DFT-PBEsol predicts that α-Sn2P2O7 [P21/c] has a lattice constant a of 5.203 Å, a lattice constant b of 9.708 Å, a lattice constant c of 7.253 Å, a density of 4.105 g/cm³, a mean distance to the nearest neighbour of 1.640 Å and a β of the conventional cell of 114.7 °. In experiments on Sn2P2O7 (amorphous), the density is 4.009 g/cm³ (289.6 K, amorphous powder).
MS2 predicts that monoclinic HfZr3Si4 [Pm, no. 6] (shear strain of +1.2% between the [100] and [010] directions) has a density of states within about 0.2 eV of the Fermi level of 0.239 states/eV per atom.
DFT-PBE predicts that orthorhombic AgCuO [Cmme, no. 67] (uniaxially strained by +1% along [001]) has an energy relative to the unstrained cell of 0.107 meV/atom and a uniaxial stress, positive in tension of 0.095 GPa.
DFT-PBEsol gives tetragonal Ba2SO [P4/mmm, no. 123] a volume of 27.2 Å³/atom.
DFT-PBEsol gives δ-dinickel silicide (uniaxially strained by +1% along [100]) a lattice constant a of 4.955 Å, a lattice constant b of 3.696 Å, a lattice constant c of 6.985 Å, a density of 7.554 g/cm³, a mean distance to the nearest neighbour of 2.300 Å and a shortest distance from Ni to its first shell of neighbours of 2.287 Å. As measured, Ni2Si (Pnma) has a = 5.007 Å (powder XRD at room temperature, on the paper's own axes). As measured, unstrained Ni2Si (Pnma) has a density of 7.21 g/cm³ (290 K).
DFT-PBEsol predicts that orthorhombic PbSnSe2 [Pmm2, no. 25] has a volume of 27.5 Å³/atom.
PBEsol+D3(BJ) gives L12 Au3Cu (remark: doubtful) a density of states within about 0.2 eV of the Fermi level of 0.236 states/eV per atom.
PBE+U predicts that monoclinic Li3V3ZnO8 [C2/m, no. 12] has a largest spin moment on one atom of 1.450 μB.
Stillinger-Weber (force field) predicts that trigonal Hg3Zn3S5Te [P3m1, no. 156] (remark: without LO-TO splitting) has a highest zone-center phonon frequency of 442 cm-1.
DFT-PBEsol gives orthorhombic Ni2InBi [Immm, no. 71] (using the Ni2InSb cell parameters) a density of states within about 0.2 eV of the Fermi level of 0.572 states/eV per atom and a mean Fermi velocity of 5.314 10⁵ m/s.
PBEsol+U gives rhombohedral CuAlAsCl [R3m, no. 160] (biaxially strained by -2.4% in the (0001) plane) a volume of 20.6 Å³/atom.
DFT (LDA) predicts that rhombohedral AsFeO3 [R3m, no. 160] (shear strain of +6.75% between the [1-100] and [0001] directions) has a mean electron effective mass of 4.33 m_e.